Ag2MgGeTe4 [I-4, no. 82]; HSE06 hybrid DFT; calculated Eg (direct) 1.15 eV; theoretical density 5.32 g/cm³; energy above the convex hull of competing phases -4 meV atom⁻¹
MnV15Si8O56 [R3, no. 146]; r2SCAN meta-GGA; heat of formation -2.53 eV/atom
rock-salt AgF [Fm-3m, no. 225]; r2SCAN meta-GGA; volume per atom 14.9 Å³ per atom [experiment: volume 14.89 Å³/atom (diffraction)]
RuMo7(P2O7)8 [P-1, no. 2]; r2SCAN+U; volume per atom 12.9 Å³ per atom
TmPdGa2 [Cmcm, no. 63]; r2SCAN meta-GGA; volume per atom 17.8 Å³ per atom [experiment: volume 17.85 Å³/atom (diffraction)]
BiS2 [C2/m, no. 12], Sn at the S position; the study of a defect (r2SCAN+rVV10, against HSE06's band edges); defect formation energy (DFE) with EF at the center of the band gap, under defect-favoring growth conditions 2.66 eV
Sc2MoO6 [P42/mnm]; DD-RSH-CAM with spin-orbit coupling; calculated VBM–CBM gap 3.79 eV
NiMnP2O7 [C2, no. 5]; r2SCAN+U; theoretical density 3.97 g/cm³; energy above the convex hull of competing phases 0 meV atom⁻¹
UPt2Ga [P6_3/mmc, no. 194]; r2SCAN meta-GGA; incompressibility 154 GPa
(100) NiTeO3 surface [Pnma, no. 62]; r2SCAN meta-GGA; E_surf 0.57 J m⁻²
CuIn2Se3Br [P1, no. 1]; r2SCAN meta-GGA; volume per atom 28.2 Å³ per atom
RhNb9S20 [P-1, no. 2]; r2SCAN+rVV10; magnetization M 0.00 Bohr magnetons per atom